Calculated properties

Ni3Co3FeMn in P-4m2, tetragonal, -3% biaxial strain in the (001) plane / DFT (r2SCAN) / perpendicular strain ε_⊥ along the (001) normal 3.178 %
Cu2V6NaO12 in P-3, trigonal / DFT (r2SCAN) / magnetic moment 0.43 μB per atom
Al2InP2As in P3m1, trigonal, +3.38% shear strain between [1-100] and [11-20] / LAK / electron effective mass m* 0.39 m0
In3PSb2 in Cmmm / DFT-PBE (remark: doubtful: the cell's symmetry or starting geometry may have kept it from a lower structure) / cell volume per atom 26.7 Å3/atom
cubic STO in Pm-3m, cubic / DFT-PBEsol (remark: without LO-TO splitting) / highest phonon wavenumber at q = 0 (without LO–TO splitting) 533 1/cm [expt.: highest zone-centre phonon 546.1 cm⁻¹ (cubic perovskite, single crystal, 300 K, FTIR reflectivity)]
ScB2N3 in Amm2, orthorhombic / rVV10 / theoretical bandgap 0.22 eV
Al4In2N5Sb in P3m1, trigonal / rev-vdW-DF2 / a 3.206 Å / unit-cell parameter c 19.67 Å / volumetric mass density 5.021 g/cm3 / mean nearest-neighbour distance 2.030 Å / shortest Sb–neighbor distance in the first coordination shell 2.763 Å / distance from Sb to its farthest first-shell neighbor 2.763 Å
TiGeSi2O8 in P3m1, trigonal, at 10 GPa / rSCAN (remark: doubtful) / electron effective mass m* 5.51 m0
GaInN2 in Pmn2_1, orthorhombic / HSE06@PBE / theoretical bandgap 1.27 eV [expt.: In0.5Ga0.5N (alloy, wurtzite, P63mc): band gap 1.75 eV (film, 295 K, optical absorption)]
zinc telluride (ZnTe) in Cmcm, orthorhombic / DFT-PBE / density of states N(E) averaged over approximately E_F ± 0.4 eV 0.278 states/eV per atom
Sn2Ti2S5Se3 in Pm, monoclinic / r²SCAN+D3(BJ) / shortest Sn–neighbor distance in the first coordination shell 2.541 Å / distance from Sn to its farthest first-shell neighbor 2.669 Å
Ni8YGdMg2 in R3m, rhombohedral / PBE+U / theoretical band gap on the k-point mesh, which may exceed the true gap (0 if below 0.1 eV) 0.00 eV
MgGeO2 in P3m1 / HSE06@PBE / theoretical minimum direct band gap 2.854 eV
Sn3CdO4, nanosheet / DFT-PBEsol (remark: doubtful) / electron affinity 2.76 eV
Mn2AsCl in P4mm, +2.4% biaxial strain in the (001) plane, other dimensions held / rev-vdW-DF2 / mean nearest-neighbour distance 2.449 Å / shortest As–neighbor distance in the first coordination shell 2.466 Å / distance from As to its farthest first-shell neighbor 2.466 Å
SnMnO2Br2 in Pmm2, orthorhombic / rev-vdW-DF2 / cell volume per atom 20.1 Å3/atom
Zr3Si3N8 in R-3m, rhombohedral / SevenNet-0 (machine-learned potential) / cell volume per atom 11.1 Å3/atom
ZnNaCO3F in P-6m2, hexagonal, at 6 GPa / HSE06@PBE / theoretical minimum direct band gap 4.260 eV
eta-Sn4Au in Ccce, orthorhombic, +1.6% biaxial strain in the (010) plane / DFT-PBEsol (remark: doubtful) / total energy per atom referenced to zero strain 2.746 meV atom⁻¹
CuAgAsS3 in Cc, monoclinic / MACE-MPA-0 (machine-learned potential) / shear modulus (VRH average) 15.09 GPa / Young's modulus E in the Hill approximation 40.76 GPa / Hill-averaged Poisson ratio 0.350 / polycrystalline longitudinal sound velocity 3.805 km s⁻¹ / polycrystalline shear wave velocity 1.826 km s⁻¹ / θ_D^el 221.8 K
SnPbCs2I6 in Pmc2_1, orthorhombic / DFT (LDA) (remark: without LO-TO splitting) / highest phonon wavenumber at q = 0 (without LO–TO splitting) 135 1/cm
nickel monoaluminide (NiAl) in R-3m, rhombohedral, started as C2/m / AM05 / incompressibility 160 GPa [expt.: NiAl (Pm-3m): bulk modulus 158 GPa]
MoTa in Cmmm, orthorhombic / DFT-PBE / distance from Mo to its farthest first-shell neighbor 2.840 Å
tin(IV) chloride (SnCl4) in P2/c, monoclinic / DFT (LDA) / cell volume per atom 24.4 Å3/atom
niobium disulphide (NbS2), nanosheet, +3% biaxial strain in its plane / GFN1-xTB (tight binding) / theoretical bandgap 0.00 eV
tungsten dioxide (WO2), nanosheet / DFT-PBE / electron affinity 4.99 eV
ZrHfSi2Se8 in I-4m2, tetragonal / DFT-PBE (remark: without LO-TO splitting) / highest phonon wavenumber at q = 0 (without LO–TO splitting) 447 1/cm
GaIn2N2Sb in P3m1, trigonal / LAK / theoretical bandgap 0.00 eV
Cd3SSeTe in P3m1, trigonal, +1.5% biaxial strain in the (0001) plane / LDA (VWN) / theoretical bandgap 0.00 eV
W2SSe3, nanosheet, +3% uniaxial strain in its plane, at right angles to a shortest lattice vector, other dimensions held / HSE06@PBE (remark: doubtful) / VBM depth below vacuum 5.33 eV
W2Ta in Fmmm, orthorhombic / DFT-PBEsol / lowest zone-centre optic mode frequency (negative when imaginary) 119.9 1/cm
Hg2SeTe in R3m, rhombohedral / DFT (r2SCAN) / cell volume per atom 32.6 Å3/atom